First-principles data

matlockite-type barium fluorochloride
functional: AM05
longitudinal sound velocity: 3.85 km/s
transverse sound velocity: 2.03 km/s
θ_Debye: 237 K

copper iron sulfide (space group I-42d, #122)
functional: OFR2
remark: in its own antiferromagnetic order
net spin moment: 0.00 μB/atom

lithium hydride (space group Fm-3m, #225)
functional: vdW-DF2
formation enthalpy: -0.56 eV/atom
experiment: formation enthalpy = -90 kJ/mol (rock salt, 298 K)

potassium triniobate (space group Cmcm, #63)
functional: PBE0
highest vibrational frequency at Γ including longitudinal-transverse optical splitting: 1031 cm-1

zirconium dodecaboride (space group Fm-3m, #225)
functional: vdW-DF2
formation enthalpy: -0.19 eV/atom

GdRh (space group Pm-3m, #221)
functional: PBE0
Gd spin magnetic moment ms: 7.14 μ_B
Rh spin magnetic moment ms: 0.55 μ_B

Eu₂ZnGe₂OS₆ (space group P-42₁m, #113)
functional: revPBE
unit-cell parameter a: 9.553 Å
cell length c: 6.262 Å
experiment: a = 9.397, c = 6.159 Å (powder XRD)

K₂AgVS₄ (space group Fddd, #70), on the r2SCAN+rVV10 structure
functional: mBJ
calculated min. direct gap: 1.80 eV

Ni3B (space group Pnma)
functional: r2SCAN+D4
formation enthalpy: -0.26 eV/atom
experiment: formation enthalpy = -88.9 kJ/mol (orthorhombic, 298 K)

manganese phosphorus trisulfide (space group C2/m, #12), on the r2SCAN+rVV10 structure
functional: GLLB-SC
calculated band gap: 3.86 eV
experiment: band gap = 3.0 eV

Nb5Ga3 (space group I4/mcm)
functional: PBEsol
unit-cell parameter a: 10.246 Å
experiment: a = 10.32, c = 5.06 Å (W5Si3 type)

CsCl-type LaAg
functional: revPBE
unit-cell parameter a: 3.868 Å
experiment: a = 3.815 Å (295 K)

CeRu₂Si₂ (space group I4/mmm, #139)
functional: rVV10
net spin moment: 0.00 μB/atom

Cs2AgVS4 (space group Fddd)
functional: vdW-DF2
unit-cell parameter a: 6.083 Å
b lattice parameter: 14.328 Å
cell length c: 24.752 Å
experiment: a = 5.846, b = 13.943, c = 24.241 Å (on the paper's own axes)

iron aluminate (space group Fd-3m, #227)
functional: r2SCAN0
isotropic shear modulus: 90.4 GPa
effective isotropic Young modulus Y: 238 GPa
orientation-averaged Poisson's ratio: 0.319
C11: 289 GPa
C12: 185 GPa
C13: 185 GPa
experiment: shear modulus = 84.5 GPa (hercynite, spinel, single crystal, 298 K), Poisson's ratio = 0.324 (spinel, 298 K, Hill average from single-crystal constants, ultrasonic pulse), C11 = 266 GPa (hercynite, spinel, single crystal, 298 K), C12 = 182.5 GPa (hercynite, spinel, single crystal, 298 K)

brownmillerite-type Sr₂Co₂O₅ (space group Ima2, #46)
functional: AM05
Co spin magnetic moment ms: 1.95 μ_B
O spin magnetic moment ms: 0.17 μ_B
experiment: ordered moment = 3.12 μB (for Co, give or take 0.13, the larger of two, on the octahedral site, at 10 K, by neutron diffraction, on a powder)

alpha-magnesium bismuthide
functional: rev-vdW-DF2
unit-cell parameter a: 4.679 Å
cell length c: 7.428 Å
experiment: a = 4.67, c = 7.4 Å (anti-La2O3 type (D5_2))

MgFe2O4 (space group Imma)
functional: vdW-DF-cx
remark: the same as without the splitting, since it is a metal in vdW-DF-cx
highest vibrational frequency at Γ including longitudinal-transverse optical splitting: 623 cm-1

Ag5SbS4 (space group Cmc21)
functional: BLYP
remark: it relaxed far from the starting structure
unit-cell parameter a: 7.674 Å
b lattice parameter: 13.365 Å
cell length c: 10.296 Å
experiment: a = 7.873, b = 12.467, c = 8.583 Å (diffraction, on the paper's own axes)

nickel chromite (space group Fd-3m, #227)
functional: PBE+D3
remark: D3 may have made this false
formation enthalpy: -1.60 eV/atom
experiment: formation enthalpy = -1375.7 kJ/mol (cubic, 298 K)

RbPSe₆ (space group Pca2₁, #29), on the r2SCAN+rVV10 structure
functional: G0W0@r2SCAN, plus r2SCAN's shift by spin-orbit coupling
calculated band gap: 2.92 eV

Ga₂SnGeS₆ (space group Fdd2, #43), on the r2SCAN+rVV10 structure
functional: r2SCAN+rVV10 with independent particles and HSE06's gap, where absorption reaches 1 per μm
calculated optical gap E_opt: 2.80 eV

Na₂In₂SiS₆ (space group Cc, #9)
functional: rVV10
formation enthalpy: -0.88 eV/atom

LiCrGe2O6 (space group P21/c)
functional: HSE06
mean atomic volume: 10.9 Å³/atom
experiment: volume = 10.79 Å³/atom (295 K, diffraction)